| Formula | Symmetry | Case | Theory | Remark | Result | experimental value |
|---|---|---|---|---|---|---|
| PbS (lead sulfide) | - | freestanding sheet, cell parameters taken from PbSe | DFT-PBEsol | - | ionization potential 4.8 eV | - |
| ordered Sc0.375Al0.625N | #8 | cell parameters taken from Ga3Al5N8 | DFT-PBEsol | - | mean NN distance 1.871 Å; average Sc-site bond length (4 nearest neighbors) 2.005 Å | - |
| HfPtS4 | P2/m | +0.8% biaxial strain in the (001) plane | PBE+D3(BJ) | - | longest S–neighbour distance in the first coordination sphere 2.545 Å; lattice strain perpendicular to the (001) planes -0.373 % | - |
| β-silicon nitride | - | under biaxial strain of -1.2% in the (0001) plane | non-SCC DFTB (tight binding) | without LO-TO splitting | maximum zone-center phonon frequency (no LO-TO splitting) 1195 1/cm | unstrained Si3N4 (P63/m): highest zone-centre phonon 1047 cm⁻¹ (Raman) |
| wurtzite CdTe | P63mc | - | DFT-r2SCAN | - | average volume per atom 35 Å³ per atom | CdTe (F-43m): volume 34.01 Å³/atom (diffraction) |
| ordered Zr0.5Ti0.5PdSn | #115 | P = 2 GPa | DFT-PBEsol | - | lowest zone-center optical phonon frequency (negative if imaginary) 102.7 1/cm | - |
| MnCoNi6 | #123 | under biaxial strain of +1.6% in the (001) plane | DFT-PBEsol | - | average volume per atom 11 Å³ per atom | - |
| PdFe | #221 | - | DFT-PBE | not the ground state | average volume per atom 14 Å³ per atom | - |
| Fe2GeS4 (iron germanium sulfide) | #227 | under biaxial strain of -1.6% in the (001) plane | PET-OMat-S (machine-learned potential) | - | E_strain 5.159 meV/atom; direction-averaged in-plane stress σip (positive for tension) -3.023 GPa | - |
| Cd3Ga2SnO8 | #8 | under biaxial strain of -1% in the (100) plane | DFT-PBE | - | longest Cd–neighbour distance in the first coordination sphere 2.821 Å; lattice strain perpendicular to the (100) planes 0.925 % | - |
| W3Mo5N8 | P-6m2 | - | DFT-PBEsol | - | DOS within ~0.4 eV of EF 0.385 states/eV per atom | - |
| CuSnO2 | #99 | - | DFT (LDA) | - | DOS within ~0.2 eV of EF 0.431 states/eV per atom; ⟨vF⟩ 3.379 10⁵ m/s | - |
| In2Ga3NAs4 | #160 | - | DFT-r2SCAN | - | volumetric mass density 5.600 g/cm^3; mean NN distance 2.345 Å; unit-cell edge length a 3.979 Å; lattice parameter c 48.82 Å; average N-site bond length (4 nearest neighbors) 2.260 Å | - |
| Hf2TiNb2N5 | #71 | - | MACE-MPA-0 (machine-learned potential) | - | ΔEf -1.5 eV atom⁻¹ | - |
| Pb2ZrSnO6 | #107 | - | LAK | - | ΔEf -2.3 eV atom⁻¹ | - |
| GaN (gallium nitride) | - | -1.5% [0001] uniaxial strain | PBE+D3(BJ) | - | lowest zone-center optical phonon frequency (negative if imaginary) 137.6 1/cm; direction-averaged optical dielectric constant 5.799; direction-averaged n(0) 2.408 | unstrained GaN (hexagonal, P63mc): electronic permittivity 5.35 (298 K); unstrained GaN (wurtzite, P63mc): refractive index 2.33 (visible range) |
| Sr2ZrSnO6 | Pmm2 | - | DFT-PBEsol | - | ΔEf -2.8 eV atom⁻¹ | - |
| perovskite potassium tantalate | - | +3% [110] uniaxial strain | MACE-MPA-0+D3(BJ) (machine-learned potential) | - | E_strain 9.211 meV/atom; σ_uniaxial (tensile > 0) 7.676 GPa | - |
| GaSbP2 | #156 | - | DFT (LDA) | - | DOS within ~0.2 eV of EF 0.363 states/eV per atom | - |
| Ga3Al3As5Bi | #156 | - | DFT-PBE | - | average volume per atom 25 Å³ per atom | - |
| Ag6NAs | #187 | - | DFT-PBE | - | computed band gap 0.0 eV | - |
| Sn2Ge3C3 | #156 | - | DFT-PBE | - | average volume per atom 17 Å³ per atom | - |
| 1T-titanium diselenide | #164 | P = 3 GPa | r2SCAN+D3(BJ) | - | unit-cell edge length a 3.490 Å; lattice parameter c 5.783 Å; volumetric mass density 5.601 g/cm^3; mean NN distance 2.527 Å; shortest Ti–neighbor distance in the first coordination shell 2.527 Å; longest Ti–neighbour distance in the first coordination sphere 2.527 Å | TiSe2 (CdI2 type, P-3m1) at ambient pressure: a = 3.548, c = 5.998 Å; TiSe2 (hexagonal, P-3m1) at ambient pressure: density 5.26 g/cm³ |
| RuBi2 | Pnnm | on the lattice of RuSb2 | DFT-PBEsol | - | compression modulus 181 GPa | - |